zinc-blende silver monochloride, +3% uniaxial deformation along [110], cell otherwise fixed by HSE06@PBE -> calculated energy gap 2.77 eV [observed: unstrained AgCl (rock-salt, Fm-3m): band gap 3.2 eV (300 K, indirect)]
SrCd2F6 in P-3m1, in the SrCa2F6 lattice by DFT (PBEsol) -> calculated energy gap 3.58 eV
Mn6IrPd in P-6m2 by LDA (VWN) -> calculated energy gap 0.00 eV
wurtzite HgTe in P63mc, on the lattice of CdTe by HSE06 hybrid DFT -> calculated energy gap 0.00 eV [observed: unstrained HgTe (F-43m): band gap 0.0 eV (300 K)]
CaCl2 in P42/mnm by GW (G0W0 from LDA) -> calculated energy gap 8.18 eV [observed: CaCl2 (Pnnm): band gap 10.5 eV (single crystal, XPS and quantum yield)]
hexagonal diamond elemental silicon, under biaxial strain of +3.6% in the (0001) plane by GW (G0W0 from LDA) -> calculated energy gap 0.89 eV [observed: unstrained Si (4-layer polytype, P63/mmc): band gap 1.2 eV (optical transmission)]
GaAlN2 in P4/mmm by DFT (PBE) -> calculated energy gap 1.13 eV
CaH2O2, ultrathin sheet, under an in-plane biaxial strain of +0.75% by HSE06@PBE -> calculated energy gap 5.36 eV
Ca3CdF8 in Pm-3m by HSE06@PBE -> calculated energy gap 7.03 eV
CdZn3S3Se in Cm, +0.8% biaxial strain in the (001) plane by PBE0@PBE -> calculated energy gap 3.18 eV
CoPt3Ge4 in Pm by DFT (PBE) -> calculated energy gap 0.00 eV
MgZnSiO4 in I212121, sheared by +3% between the [010] and [100] axes by DFT (PBEsol) -> calculated energy gap 3.37 eV
TiO2 in P3221 by HSE06 hybrid DFT -> calculated energy gap 4.99 eV [observed: TiO2 (anatase, I41/amd): band gap 3.3 eV (powder, UV-vis diffuse reflectance)]
Hf4ZrC5 in R-3m, +1% biaxial strain in the (0001) plane by DFT (PBEsol) -> calculated energy gap 0.00 eV
GaSbBr6, ultrathin sheet, under an in-plane biaxial strain of +3% by HSE06@PBE -> calculated energy gap 3.04 eV
Pb2HfSnO6 in Pmm2, +2.4% biaxial strain in the (001) plane by HSE06@PBE -> calculated energy gap 3.48 eV